Cs3RbBr4 [Cmmm] | DFT (PBEsol) (remark: without LO-TO splitting) | maximum zone-center phonon frequency (no LO-TO splitting) 87 cm^-1
ScAuGaAl4 [P4/mmm] | revTPSS | density of states N(E) averaged over approximately EF ± 0.2 eV 0.387 states/eV per atom
Cu5SnSi [P4/mmm] | SevenNet-0 (machine-learned potential) | formation energy from the elements 0.01 eV atom⁻¹
ruthenium diselenide [P42/mnm] | MACE-MPA-0 (machine-learned potential) | average volume per atom 20.6 Å³ per atom; vs experiment: RuSe2 (Pa-3): volume 17.41 Å³/atom (diffraction)
Sn3Si7 [I-4m2], -1.5% uniaxial strain along [110] | DFT (PBEsol) (remark: without LO-TO splitting) | maximum zone-center phonon frequency (no LO-TO splitting) 466 cm^-1
RbKAu4P2 [I-4] | DFT-LDA | average volume per atom 29.2 Å³ per atom
AlB2-type TiB2 [P6/mmm] | DFT-LDA | density of states N(E) averaged over approximately EF ± 0.4 eV 0.135 states/eV per atom
CrB-type vanadium monoboride, uniaxial strain ∥ [010]: -1.6% | HISS | density of states N(E) averaged over approximately EF ± 0.2 eV 0.186 states/eV per atom | avg. Fermi velocity vF 4.871 10⁵ m/s | energy relative to the unstrained structure 5.299 meV atom⁻¹ | tension-positive uniaxial stress -12.44 GPa
Bi4Te4SeS [P2/m] | LDA (VWN) (remark: doubtful: the gap is so narrow that the bands may be inverted) | conduction-band effective mass 0.07 m_0
NbMoRuC [P-6m2] | PET-OMAD-S (machine-learned potential) | stiffness matrix element C44 73.99 GPa | Poisson's ratio from the Hill-averaged bulk and shear moduli 0.323 | aggregate compressional wave velocity VP 6.478 km s⁻¹ | polycrystalline transverse sound velocity 3.313 km s⁻¹ | Debye temperature ΘD from the average sound velocity 469.5 K
TiSSe [Pmn21] | rVV10 (remark: without LO-TO splitting) | maximum zone-center phonon frequency (no LO-TO splitting) 344 cm^-1
CdZn3SSe3 [P3m1] | PBEsol+D3(BJ) (remark: doubtful: it includes the strain energy of another functional's geometry) | formation energy from the elements -0.59 eV atom⁻¹